Calculated properties

FePO4 (C2)
functional: r2SCAN+U
max. atomic moment: 3.85 μB
μ_0M: 0.00 T
E(lowest non-FM order) − E(FM): -23 meV per magnetic atom
lab value: FePO4 (Pnma): ordered moment = 4.15 μB (for Fe, at 2 K, by neutron diffraction, on a powder)